We ran DFT (r2SCAN) on trigonal TaTi₂C₂Si (space group P3m1) (under +1.5% shear between [11̄00] and [112̄0]) (remark: doubtful: the average over energy may be far from the value at the Fermi level itself, and can even change the other way) and found that its density of states within about 0.4 eV of the Fermi energy is 0.321 states/eV per atom.
When trigonal CoZnTe₂ (space group P3m1) is calculated with DFT (PBE), the average vF is 3.029 10⁵ m/s and the largest local magnetic moment (spin contribution) is 1.707 μB.
We ran DFT (PBE) on B1 LaAs and found that its volume is 29.7 Å³ per atom. As measured, it has a volume of 29.09 Å³/atom (diffraction).
We ran DFT (LDA) on PtTe2 (space group P-3m1) (at 4.5 GPa) (remark: doubtful) and found that its average vF is 6.171 10⁵ m/s.
When monoclinic Pd₂HgAg (space group C2/m) (-1% equibiaxial strain in (010)) is calculated with DFT (PBE), the cell parameter a is 9.256 Å, the cell parameter along the b axis is 3.027 Å, the lattice constant c is 4.991 Å, the theoretical density is 12.62 g cm⁻³, the average nearest-neighbor distance is 2.827 Å and the minimum first-shell coordination distance d_min of Ag is 2.821 Å.
We ran PET-MAD-S 1.6 (machine-learned potential) on cubic AgCuPdAl (space group F4̄3m) and found that its volume is 14.3 Å³ per atom.
When monoclinic CoAgNi₂Ge₄ (space group Pm) is calculated with MACE-MPA-0 (machine-learned potential), the volume is 14.8 Å³ per atom.
When tetragonal Zr₂TiSiO₈ (space group I4̄m2) (-1% equibiaxial strain in (001)) is calculated with MACE-MPA-0 (machine-learned potential), the volume is 11.9 Å³ per atom.
When monoclinic ordered PtNiSi₀.₅Ge₁.₅ (space group Pm) is calculated with DFT (PBEsol), the cell parameter a is 5.380 Å, the cell parameter along the b axis is 3.573 Å, the lattice constant c is 5.991 Å, the theoretical density is 10.87 g cm⁻³, the average nearest-neighbor distance is 2.376 Å and the cell angle beta (conventional cell) is 90.11 deg.
When hexagonal TiSi₂C₃ (space group P6₃mc) is calculated with DFT (PBEsol), the formation energy from the elements is -0.14 eV per atom.
We ran DFT (r2SCAN) on rhombohedral Al₄NPAs₂ (space group R3m) (at 9 GPa) and found that its volume change is -7.937 %.
We ran DFT (PBEsol) on NbMn (space group Cmmm) and found that its volume is 14.0 Å³ per atom.
We ran DFT (PBE) on orthorhombic ordered Hf₀.₅Zr₀.₅O₂ (space group Cmmm) and found that its theoretical density is 7.170 g cm⁻³, its average nearest-neighbor distance is 2.101 Å, its cell parameter a is 6.894 Å, its cell parameter along the b axis is 6.908 Å, its lattice constant c is 3.246 Å and its minimum pair distance r_min around Zr sites is 2.110 Å.
We ran DFT (PBEsol) on tetragonal ordered Cd₀.₅Hg₀.₅Se (space group P4̄m2) and found that its incompressibility is 52 GPa.
We ran MACE-MPA-0 (machine-learned potential) on orthorhombic Hf₂ZrSiO₈ (space group Pmm2) and found that its volume is 11.0 Å³ per atom.
We ran SevenNet-0+D3(BJ) (machine-learned potential) on CuAu-ordered Al₀.₅Ga₀.₅As (space group P4̄m2) (-3% equibiaxial strain in (110)) and found that its elastic strain energy is 11.88 meV/atom and its avg. in-plane stress (+ = tension) is -2.769 GPa.